Q: What does rigid-ion Morse (force field) give for MgO (space group Fm-3m) (+1.5% uniaxial strain along [111])?
A: The V/N is 10 Å³/atom.
Experimentally, unstrained MgO (Fm-3m) has a volume of 9.35 Å³/atom (300 K, diffraction).

Task: estimate the DFT-PBEsol result for Ni3IrY2 (space group R-3m) (fixed Sc2IrNi3 cell) (remark: doubtful).
Answer: unscreened plasma energy averaged over polarisation directions 4.005 eV, in-plane Drude plasma frequency 4.009 eV and c-axis unscreened plasma energy 3.997 eV

Task: estimate the PET-OMat-S (machine-learned potential) result for AlCo2Cr (space group Fm-3m) ((001) in-plane biaxial strain of +2%).
Answer: ΔE vs. the undeformed cell 7.125 meV atom⁻¹ and average in-plane stress (tensile positive) 5.015 GPa

Q: What does DFT-PBEsol give for Ta2WRu (space group F-43m)?
A: The near-Fermi-level density of states (DOS, window half-width ≈ 0.2 eV) is 0.657 states/eV per atom, the mean Fermi speed is 3.464 10⁵ m/s, the Hill shear modulus is 114.0 GPa, the Young's modulus (Voigt–Reuss–Hill average) is 299.8 GPa, the C11 is 444.3 GPa and the C12 is 181.5 GPa.

Q: What does DFT-r2SCAN give for PtV5 (space group Cmmm)?
A: The near-Fermi-level density of states (DOS, window half-width ≈ 0.2 eV) is 0.805 states/eV per atom, the Hill shear modulus is 75.23 GPa, the Young's modulus (Voigt–Reuss–Hill average) is 202.5 GPa, the VRH Poisson's ratio is 0.346, the longitudinal acoustic velocity (polycrystalline average) is 5.877 km/s and the shear sound speed (polycrystalline) is 2.852 km/s.

Task: estimate the DFT (LDA) result for Ga6BAs7 (space group R3m) (remark: doubtful: it includes the strain energy of another functional's geometry).
Answer: ΔH_f -0.2 eV/atom

Task: estimate the GW (G0W0@PBEsol) result for Cd4PbTe2Se3 (space group Cm).
Answer: computed E_gap 2.0 eV

Q: What does DFT-PBEsol give for AgBSiO4 (space group I-4)?
A: The V/N is 11 Å³/atom.

Q: What does DFT-r2SCAN give for RhLiCu4 (space group F-43m)?
A: The ΔH_f is 0.0 eV/atom.

Task: estimate the TPSS result for AuRb3Br2 (space group Immm).
Answer: computed minimum vertical band gap 3.605 eV

Q: What does DFT-PBEsol give for Cu2LiNaBr4 (space group I222) (remark: doubtful: it relaxed to a cell whose proportions differ from the given one's by over 8%)?
A: The shear sound speed (polycrystalline) is 0.934 km/s and the elastic Debye temperature θ_D is 107.9 K.

Task: estimate the DFT-PBEsol result for AgFr2AsCl6 (space group Fm-3m).
Answer: static dielectric constant κ 14

Task: estimate the DFT-PBEsol result for Ru (space group Im-3m).
Answer: near-Fermi-level density of states (DOS, window half-width ≈ 0.2 eV) 1.916 states/eV per atom, mean Fermi speed 3.727 10⁵ m/s and total energy relative to the hexagonal close-packed (A3) phase 667.6 meV atom⁻¹

Task: estimate the DFT-r2SCAN result for Al3Ir2Rh (space group P4/mmm).
Answer: ρλ along the c-axis 25.95 10⁻¹⁶ Ω m²

Task: estimate the DD-RSH-CAM result for PtKO6I (space group P312).
Answer: computed minimum vertical band gap 5.861 eV

Q: What does DFT-r2SCAN give for Cd5Mg2STe6 (space group R3m) (remark: without LO-TO splitting)?
A: The highest optical phonon frequency at Γ is 361 cm-1.

Q: What does PET-OMAD-S (machine-learned potential) give for GaAlIn2As2Sb2 (space group Pm) ((001) in-plane biaxial strain of -3%)?
A: The V/N is 27 Å³/atom.

Q: What does DFT-HSE06 give for Os2Ca2Ge2C (space group C2/m) (fixed Ca2Fe2Ge2C cell)?
A: The computed E_gap is 0.0 eV.

Task: estimate the DFT (LDA) result for AlGaNiAg (space group P4mm).
Answer: near-Fermi-level density of states (DOS, window half-width ≈ 0.2 eV) 0.256 states/eV per atom and mean Fermi speed 8.640 10⁵ m/s

Task: estimate the DFT-r2SCAN result for GdKTe2 (space group R-3m) (ε_[0001] = +1.6%, uniaxial).
Answer: net spin moment 1.8 μB/atom

Q: What does DFT-HSE06 give for GeHfO4 (space group C2221) (remark: doubtful)?
A: The hole eff. mass (directional harmonic avg.) is 2.653 m_0.

Q: What does r2SCAN-L give for Zn2MgO3 (space group I4/mmm) ((001) in-plane biaxial strain of +1.5%)?
A: The ΔE vs. the undeformed cell is 2.328 meV atom⁻¹ and the average in-plane stress (tensile positive) is 3.247 GPa.

Q: What does PET-MAD-S 1.6 (machine-learned potential) give for RaMgBiH (space group P3m1)?
A: The lowest q = 0 optical phonon frequency ν_opt (minus sign if imaginary) is 54.73 cm-1.

Task: estimate the r2SCAN+rVV10 result for CuIrZr4 (space group Cmmm).
Answer: near-Fermi-level density of states (DOS, window half-width ≈ 0.2 eV) 0.490 states/eV per atom

Q: What does DFT (LDA) give for ZrMg2O4 (space group C2/m)?
A: The ΔH_f is -3.3 eV/atom.

Task: estimate the WC result for AlGa2P3 (space group I-4m2) ((001) in-plane biaxial strain of +0.75%).
Answer: ΔE vs. the undeformed cell 0.948 meV atom⁻¹ and average in-plane stress (tensile positive) 0.980 GPa

Q: What does DFT-PBEsol give for NiRh2ZnC (space group P4/mmm)?
A: The near-Fermi-level density of states (DOS, window half-width ≈ 0.2 eV) is 0.261 states/eV per atom, the Hill shear modulus is 100.2 GPa, the Young's modulus (Voigt–Reuss–Hill average) is 263.8 GPa, the C11 is 452.9 GPa, the C12 is 152.3 GPa and the C13 is 139.8 GPa.

Q: What does DFT-PBEsol give for Al6PtSi2 (space group P-62m)?
A: The ΔH_f is -0.3 eV/atom.

Task: estimate the r2SCAN+D3(BJ) result for Ba2GaSn (space group Amm2).
Answer: computed E_gap 0.0 eV

Q: What does AM05 give for HgCdC4N4Se2S2 (space group C2) (remark: doubtful: it includes the strain energy of another functional's geometry)?
A: The energy relative to the composition-weighted average of CdHgC4N4Se4 and CdHgC4N4S4 in their I-4 forms is -0.088 meV atom⁻¹.

Q: What does DFT-HSE06 give for BaMg4GeSi2 (space group P4/mmm)?
A: The near-Fermi-level density of states (DOS, window half-width ≈ 0.2 eV) is 0.088 states/eV per atom.

Q: What does MS-B86bl give for Mo2Pd5Ir (space group Amm2) (+1.12% shear strain between [100] and [001])?
A: The near-Fermi-level density of states (DOS, window half-width ≈ 0.2 eV) is 0.718 states/eV per atom, the ΔE vs. the undeformed cell is 0.457 meV atom⁻¹ and the τ_shear is 0.899 GPa.